According to HSEsol, LaCuOTe [P4/nmm, #129] has a theoretical direct gap Eg^dir of 2.14 eV, a ρ of 7.24 g/cm3 and a decomposition energy (negative if stable) of -25 meV per atom. When it is measured, the band gap is 2.4 eV (powder, optical measurement).

At the HSE06 level, CsErCdTe3 [Cmcm, #63] (remark: 4f levels left out) shows a theoretical direct gap Eg^dir of 2.27 eV and a theoretical band gap including spin-orbit coupling of 1.94 eV.